AlInPAs (Pmm2), P = 1 GPa by PET-OMat-S (machine-learned potential) -> V/N 24.4 Å3/atom
Hf2BiKO6 (Pmm2), ε_[100] = +1.5%, uniaxial by PET-OMat-S (machine-learned potential) -> V/N 14.5 Å3/atom
In2Ga3AlP6 (Cm) by PBE -> V/N 22.6 Å3/atom
rock-salt TiC (Fm-3m) by AM05 -> V/N 9.9 Å3/atom [experiment: volume 10.13 Å³/atom (diffraction)]